Calculated properties

Experimentally, SiO2 (P42/mnm) has an optical gap of 8.75 eV (single crystal, 290 K, optical absorption threshold). HSE06@PBE predicts that silica [Pccn] has a calculated smallest direct gap of 7.487 eV.